First-principles data

- trigonal ScPd2Mg2 in P-3m1: PBEsol volume 19.1 Å³ per atom
- trigonal Na6OSe2 in P-3m1: r²SCAN+D4 (remark: without LO-TO splitting) top optical phonon 404 cm⁻¹
- GaY2ScN4 in Cm: HSE06 energy of formation -1.35 eV per atom
- hexagonal AlZr3 in P-6m2: LDA density of states within about 0.2 eV of the Fermi level 1.184 states/eV per atom, mean Fermi velocity 2.780 10⁵ m/s
- rhombohedral In7As2Sb5 in R3m: PBEsol energy of formation -0.09 eV per atom
- monoclinic Ni2AuZn in C2/m: HISS computed band gap 0.00 eV
- Ti4TaV3Mn2 in Amm2: BEEF-vdW volume 14.7 Å³ per atom
- tetragonal BaLaCa2Pt in P4/mmm: PET-OMat-S (machine-learned potential) (remark: without LO-TO splitting) top optical phonon 183 cm⁻¹
- P2S in P21/m: r²SCAN+D3(BJ) mean electron mass 0.34 electron masses
- BaWO4 in I41/amd: r2SCAN volume 19.3 Å³ per atom
- tetragonal TiW3 in P4/mmm: AM05 computed band gap 0.00 eV
- monoclinic AlGaP2O8 in C2: vdW-DF energy of mixing from GaPO4 and AlPO4 in the C2221 structure 0.732 meV/atom
- rhombohedral Sc6YGaO12 in R-3: PBEsol mean electron mass 1.88 electron masses
- InAlN2 in R-3m: r2SCAN (remark: without LO-TO splitting) top optical phonon 636 cm⁻¹
- cubic Pd7Ag in Fm-3m: PBEsol lowest optical phonon at the zone centre (negative if imaginary) 99.30 cm⁻¹
- InGa5Sb6 in P3m1: MACE-MPA-0+D3(BJ) (machine-learned potential) shear modulus (Hill average) 23.33 GPa, Young's modulus (Hill average) 60.87 GPa, elastic constant C11 90.06 GPa, elastic constant C12 35.09 GPa, elastic constant C13 29.13 GPa, elastic constant C33 100.5 GPa
- WNb in Fd-3m: PET-OMat-S (machine-learned potential) volume 17.1 Å³ per atom
- rhombohedral Lu2C3N6 in R32: r2SCAN lowest optical phonon at the zone centre (negative if imaginary) 63.34 cm⁻¹, mean electronic relative permittivity 3.649, long-wavelength refractive index (mean over directions) 1.910, birefringence (extraordinary less ordinary index) 0.588
- tetragonal HgZnTe2 in I-42d, at 4.5 GPa: HSE06 (remark: without LO-TO splitting) top optical phonon 208 cm⁻¹
- tetragonal Cd2GeO4 in I-42m: GW (G0W0@HSE06) computed band gap 3.77 eV [observed: Cd2GeO4 (Pnma): optical gap = 3.15 eV (taken as an indirect transition, at an unstated temperature, from photoelectrolysis spectra)]
- tetragonal BaLuIn2 in P4/mmm: PBEsol volume 29.5 Å³ per atom
- TaVN2 in Pmn21: r2SCAN volume 11.9 Å³ per atom
- cubic BaCaScTaO6 in F-43m: r2SCAN highest zone-centre vibration of the computed cell 860.6 cm⁻¹
- orthorhombic Al4P3Sb in Amm2, ε = +2% along [100], all other strain components zero: B1WC computed smallest direct gap 1.386 eV